{"formula": "Fe2Hf", "sg": "Fd-3m, no. 227", "lab value": "saturation moment per atom = 1.12 μB (4.2 K, saturation magnetization)", "xc": "PBEsol", "net moment [μB/atom]": 1.01}
{"formula": "Zr3HfC2Ge2", "sg": "Cmm2, no. 35", "xc": "TPSS", "calculated band gap [eV]": 0.00}